Computed values

Calculations on the (100) orthorhombic Hg₃STe₂ surface (Imm2, No. 44) (11.2 Å film) with r²SCAN yield an average nearest-neighbor distance of 2.629 Å, a separation of the film's two opposite outermost atomic planes of 9.589 Å and a shortest nearest-neighbor distance of 2.486 Å.
With GGA-PBEsol, we obtain for rhombohedral Ga₂In₅PSb₆ (R3m, No. 160) a Voigt–Reuss–Hill shear modulus of 22.91 GPa, a Young's modulus (Voigt–Reuss–Hill average) of 59.08 GPa, an elastic constant C11 of 80.00 GPa, an elastic constant C12 of 31.87 GPa and an elastic constant C13 of 26.97 GPa.
Calculations on the (010) monoclinic NbScSr₂O₆ surface (P2₁/c, No. 14) (8.5 Å film) with HSE yield a conduction band minimum below the vacuum level of 2.36 eV.
With r²SCAN, we obtain for trigonal Mo₂TaSi₂C₅ (P3m1, No. 156) an a-axis lattice constant of 3.160 Å and a lattice constant c of 13.99 Å.
With MS-B86bl, we obtain for hexagonal CrTaB₄ (P6/mmm, No. 191) a density of states within about 0.4 eV of the Fermi energy of 0.286 states/eV per atom, a degree of spin polarisation around EF of 21.89 % and a largest atomic spin magnetic moment of 2.136 Bohr magnetons.
With r²SCAN, we obtain for an Y substitutional on Ir in trigonal IrGe₄ (P3₁21, No. 152) (1 in 6) a substitution energy of 1.77 eV.
Calculations on the (101̄0) trigonal Al₅Co surface (P3̄m1, No. 164) (12.1 Å film) with HISS (remark: doubtful: it includes the strain energy of another functional's geometry) yield a surface energy per unit area of 1.04 J m-2.
With r²SCAN, we obtain for orthorhombic Ca₂SrBaSb₂O (Imm2, No. 44) a transverse sound velocity vt of the polycrystalline aggregate of 2.362 km/s and a Debye temperature derived from elastic moduli of 250.8 K.
With r²SCAN, we obtain for neutral Ge on the Ga site (site 3 of 3) in tetragonal Ga₄ZnSr₂Ge₃ (P4̄m2, No. 115) (30-atom cell) a density of states within about 0.4 eV of the Fermi energy of 0.255 states/eV per atom.
With HSE, we obtain for the (001) facet of aragonite (CaCO₃) (4.0 Å film) a calculated Eg of 5.45 eV.
With HSE, we obtain for the (001) orthorhombic BiPdCuSe₃ surface (P2₁2₁2₁, No. 19) (6.7 Å film) a surface energy per unit area of 0.18 J m-2.
Calculations on delafossite AgScO₂ with vdW-DF-C09 yield a calculated width of the largest electronic gap close to EF of 2.123 eV and a calculated HOMO-LUMO energy gap ΔEHL of 2.123 eV. In the lab, it shows an optical gap of 3.8 eV (powder, diffuse reflectance).
Calculations on BaPd2Ga (Pmmn) with SevenNet-l3i5 (machine-learned potential) yield an atomic volume of 24.5 Å³ per atom.
Calculations on the (112̄0) rhombohedral Sn₂ZnNi₄Y surface (R3̄m, No. 166) (4.2 Å film) with r2SCAN+rVV10 yield a density of states within about 0.2 eV of the Fermi energy of 0.866 states/eV per atom.
With LDA, we obtain for a neutral Na vacancy in NaLi4NBr2 (R-3m) (32-atom cell, from the pure elements) (remark: doubtful: it includes the strain energy of another functional's geometry) a formation energy of 1.71 eV.
With BEEF-vdW, we obtain for orthorhombic Sn₃Sr₄Si (Pmm2, No. 25) a density of states within about 0.4 eV of the Fermi energy of 0.446 states/eV per atom.
Calculations on a (100) film of Ta4W (about 7 Å thick ({210} on the underlying cubic axes), with Nb for the outermost Ta) with GGA-PBEsol yield an average nearest-neighbor distance of 2.694 Å, a thickness t measured between outermost atomic centres of 6.135 Å and a separation between a replacement atom and the closest atom in the rest of the thin film of 2.646 Å.
Calculations on tetragonal Al₂AgTi (I4̄m2, No. 119) with r²SCAN yield an atomic volume of 16.2 Å³ per atom.
Calculations on a neutral N vacancy (site 1 of 2) in YHf2N3 (Immm) (30-atom cell) with BEEF-vdW yield a density of states within about 0.4 eV of the Fermi energy of 0.271 states/eV per atom.
With PBEsol+U+SOC, we obtain for tetragonal NdMg₂Si₂ (P4/mmm, No. 123) a net magnetization of 0.63 μB/atom.
With GGA-PBEsol, we obtain for neutral Mo on the Co site in orthorhombic Co₃Mo₄ (Cmmm, No. 65) (28-atom cell) a density of states within about 0.4 eV of the Fermi energy of 1.066 states/eV per atom.
Calculations on the (110) tetragonal AgKC₂ surface (P4/mmm, No. 123) (14.9 Å film) with HSE yield an ionization energy of 5.88 eV.
Calculations on I substituting for Te in Pb2SnSe2Te (P-3m1) (1 in 4) with r²SCAN yield a substitution energy of 0.22 eV.
With optB88-vdW, we obtain for Hf substituting for Ta (site 2 of 2) in 6R-TaSe2 (R3m) (25% Hf) a density of states within about 0.4 eV of the Fermi energy of 0.514 states/eV per atom.
Calculations on rhombohedral Cu₃Sr (R3̄m, No. 166) with PET-MAD-S 1.6 (machine-learned potential) yield a Voigt–Reuss–Hill shear modulus of 25.70 GPa, a Young's modulus (Voigt–Reuss–Hill average) of 67.10 GPa, an elastic constant C11 of 137.8 GPa, an elastic constant C12 of 54.02 GPa, an elastic constant C13 of 15.72 GPa and an elastic constant C33 of 92.92 GPa.
Calculations on orthorhombic PdPtRuTa (Pmmm, No. 47) with BEEF-vdW yield a density of states within about 0.4 eV of the Fermi energy of 0.603 states/eV per atom.
With MACE-MPA-0 (machine-learned potential), we obtain for cubic Al₂CuRu (Fm3̄m, No. 225) (remark: without LO-TO splitting) an ω_max(Γ) of 321 cm⁻¹.
Calculations on the (11-20) surface of Ti2Ir3Sn2 (R3m) (11.0 Å film) with r²SCAN yield a calculated Eg of 0.00 eV.
With HSE, we obtain for a neutral Pt vacancy in a sheet of Pt3NiO8 (36-atom cell) a calculated width of the largest electronic gap close to EF of 1.373 eV, a calculated HOMO-LUMO energy gap ΔEHL of 1.373 eV and a largest atomic spin magnetic moment of 0.507 Bohr magnetons.
Calculations on tetragonal CoRhSr₂Si₂ (P4̄m2, No. 115) with r²SCAN yield a density of states within about 0.4 eV of the Fermi energy of 0.506 states/eV per atom.
With GGA-PBEsol, we obtain for a (001) thin film of Pt₂Mo (about 12 Å thick) a density of states within about 0.2 eV of the Fermi energy of 0.852 states/eV per atom.
Calculations on the (101̄0) trigonal Sn₂AuCo₃ surface (P3̄m1, No. 164) (14.9 Å film) with r2SCAN+rVV10 yield a density of states within about 0.2 eV of the Fermi energy of 0.534 states/eV per atom, a degree of spin polarisation around EF of -36.64 % and a largest atomic spin magnetic moment of 1.975 Bohr magnetons.